Calculated properties

With revPBE+D3, we obtain for β-BiI (space group No. 12) (under biaxial strain of +3% in the (001) plane) a calculated Eg^dir of 0.551 eV. In experiments on unstrained BiI (C2/m), the band gap is 0.09 eV (ARPES).